Calculated properties

When Ba2SiO4 (Pnma) is measured, the refractive index is 1.81 (at 589 nm, least principal value, immersion).
Task: estimate the r²SCAN shifted to the HSE06 gap result for β-K2SO4-type Ba2SiO4.
Answer: zero-frequency electronic refractive index 1.79, high-frequency dielectric constant 3.22, real refractive index (589 nm) 1.82, static electronic birefringence 0.024, refractive-index anisotropy at 589 nm 0.025 and Abbe number Vd 53